First-principles data

BaCuSi (P4/nmm); HSEsol; mean density of states in a window of roughly ±0.4 eV centred on EF 0.433 states/eV per atom
infinite-layer LaNiO2, tin substituting for nickel, 1 in 8; r²SCAN; mean density of states in a window of roughly ±0.4 eV centred on EF 0.130 states/eV per atom; DOS spin polarization near EF -13.21 %; total spin moment ms of the cell 1.967 μ_B; maximum atom-resolved spin moment 1.147 μ_B
InB4Sb5 (Cm); r²SCAN; mean density of states in a window of roughly ±0.4 eV centred on EF 0.134 states/eV per atom
Pd2BiO4 (P-1), In substituting for Bi, 1 in 4; HSE06; mean density of states in a window of roughly ±0.4 eV centred on EF 0.034 states/eV per atom
Co3Pd5Ni2 (P3m1), rhodium substituting for cobalt (site 2 of 3), 16.7% Rh; HSE06 (remark: doubtful: the cells may be in different spin or electronic states, so their differences needn't come from the stated change); mean density of states in a window of roughly ±0.4 eV centred on EF 0.493 states/eV per atom; DOS spin polarization near EF -46.45 %; total spin moment ms of the cell 17.37 μ_B
rock-salt InAs (Fm-3m), silicon substituting for arsenic, 12.5% Si; LAK; mean density of states in a window of roughly ±0.4 eV centred on EF 0.518 states/eV per atom
Fe2PtNi (I4/mmm); r²SCAN; mean density of states in a window of roughly ±0.4 eV centred on EF 0.593 states/eV per atom; DOS spin polarization near EF -58.01 %; maximum atom-resolved spin moment 3.130 μ_B
Pd6SnSb2 (P-62m); LDA (remark: doubtful); mean density of states in a window of roughly ±0.4 eV centred on EF 0.374 states/eV per atom
YbNi2Sn (Pm-3m); HISS; mean density of states in a window of roughly ±0.4 eV centred on EF 0.491 states/eV per atom
Co6AlAgCu6 (Pm); r²SCAN; mean density of states in a window of roughly ±0.4 eV centred on EF 0.537 states/eV per atom; DOS spin polarization near EF -53.09 %; maximum atom-resolved spin moment 1.993 μ_B
Cu3Au-type TiIr3, palladium substituting for iridium, 1 in 24; r²SCAN; mean density of states in a window of roughly ±0.4 eV centred on EF 0.687 states/eV per atom
LaFeSi3 (I4mm); SCAN; mean density of states in a window of roughly ±0.4 eV centred on EF 0.448 states/eV per atom
Nb8As3P5 (Pmm2); HSE06; mean density of states in a window of roughly ±0.4 eV centred on EF 0.169 states/eV per atom
W3Mo (P4/mmm), neutral hydrogen interstitial, 32-atom cell; PBEsol; mean density of states in a window of roughly ±0.4 eV centred on EF 0.534 states/eV per atom
A15 Cr3Si, indium substituting for chromium, 1 in 24; HSE06; mean density of states in a window of roughly ±0.4 eV centred on EF 0.473 states/eV per atom
SrNiSn2 (P21/m); optB86b-vdW; mean density of states in a window of roughly ±0.4 eV centred on EF 0.505 states/eV per atom
L21 MnCo2Ge; r²SCAN; mean density of states in a window of roughly ±0.4 eV centred on EF 0.373 states/eV per atom; DOS spin polarization near EF 57.75 %; maximum atom-resolved spin moment 3.257 μ_B [measured: ordered moment 3.25 μB (for Mn, XMCD)]
Hf4CuS8 (I-4m2); mBEEF; mean density of states in a window of roughly ±0.4 eV centred on EF 0.298 states/eV per atom
W5Mo (P4/mmm); PBEsol; mean density of states in a window of roughly ±0.4 eV centred on EF 0.500 states/eV per atom
CuSbAs2 (I-42d), Bi substituting for Sb, 1 in 8; LDA; mean density of states in a window of roughly ±0.4 eV centred on EF 0.249 states/eV per atom
MnSi2 (I4/mmm); MS0; mean density of states in a window of roughly ±0.4 eV centred on EF 0.181 states/eV per atom; DOS spin polarization near EF 80.57 %; maximum atom-resolved spin moment 1.047 μ_B
LaCoIr (Imma); WC; mean density of states in a window of roughly ±0.4 eV centred on EF 1.247 states/eV per atom
Hf5CuPb3 (P63/mcm), tantalum substituting for hafnium (8-fold site), 5% Ta; r²SCAN+SOC; mean density of states in a window of roughly ±0.4 eV centred on EF 0.676 states/eV per atom
Ag3Zn3In (P63/m); r²SCAN; mean density of states in a window of roughly ±0.4 eV centred on EF 0.233 states/eV per atom